First-principles data

We ran LDA on MgZn2S2Se (I-4m2) and found that its cell volume per atom is 20.8 Å³ per atom.

When Nb2SbAu9 (P-3m1) is calculated with r2SCAN+D3(BJ)-ATM, the cell volume per atom is 18.3 Å³ per atom.

We ran WC on SnHgCuAgTe4 (I-4) and found that its cell volume per atom is 31.1 Å³ per atom.

When Ru3GeSi2 (P4/mmm) is calculated with PBEsol, the cell volume per atom is 12.7 Å³ per atom.

When Ti2GeN (R-3m) is calculated with r2SCAN+D3(BJ)-ATM, the cell volume per atom is 12.8 Å³ per atom.

We ran SCAN+rVV10 on MoY2O2 (I4/mmm) (remark: not the ground state) and found that its cell volume per atom is 18.6 Å³ per atom.

We ran PBEsol on Ga2AlLa3Sr3Si3 (C2) and found that its cell volume per atom is 27.1 Å³ per atom.

We ran r2SCAN+rVV10 on Ga3Ni2Co (P4/mmm) (at 4 GPa) and found that its cell volume per atom is 11.4 Å³ per atom.

When ordered BeMgSe0.5Te1.5 (R3m) is calculated with PET-OMat-S (machine-learned potential), the cell volume per atom is 26.6 Å³ per atom.

When CrB-type CoY (Cmcm) is calculated with PBEsol, the cell volume per atom is 19.2 Å³ per atom.

We ran HSE06 on In4As2NP (Cm) (+3% uniaxial strain along [001]) and found that its cell volume per atom is 24.3 Å³ per atom.

When Mg2LaY3 (P4/mmm) is calculated with PBEsol, the cell volume per atom is 28.6 Å³ per atom.

When Y2NBi (P4/nmm) (+2% biaxial strain in the (110) plane) is calculated with PET-OMAD-S (machine-learned potential), the cell volume per atom is 23.5 Å³ per atom.

When Zn2Ag2Y (I4/mmm) (+2.4% biaxial strain in the (110) plane) is calculated with WC, the cell volume per atom is 19.3 Å³ per atom.

We ran HSE06 on ordered HfPTe0.5Se0.5 (Imm2) and found that its cell volume per atom is 19.8 Å³ per atom.

When Sc3S4 (I4/mmm) is calculated with BEEF-vdW, the cell volume per atom is 19.9 Å³ per atom.

We ran PBEsol on HfNbC (P3m1) and found that its cell volume per atom is 14.7 Å³ per atom.

When K4SSe (R-3m) is calculated with PET-OMAD-S (machine-learned potential), the cell volume per atom is 34.8 Å³ per atom.

We ran r2SCAN on B4NAs2Bi (I-4) and found that its cell volume per atom is 12.8 Å³ per atom.

When Al2In2NSb3 (Pmm2) is calculated with PBEsol, the cell volume per atom is 25.3 Å³ per atom.

When HfZr2 (P-6m2) is calculated with HSE06, the cell volume per atom is 22.9 Å³ per atom.

We ran r2SCAN+rVV10+SOC on ordered Mg0.4Zn0.6S0.8Te0.2 (R3m) (-0.75% biaxial strain in the (0001) plane) and found that its cell volume per atom is 22.1 Å³ per atom.

In the lab, unstrained PtAl2 (Fm-3m) shows a volume of 17.20 Å³/atom (diffraction). We ran SevenNet-l3i5 (machine-learned potential) on fluorite-type platinum dialuminide (Fm-3m) (+2.4% uniaxial strain along [111]) and found that its cell volume per atom is 17.6 Å³ per atom.

We ran HSE06 on CoIrGeSi (Pmn2_1) and found that its cell volume per atom is 13.3 Å³ per atom.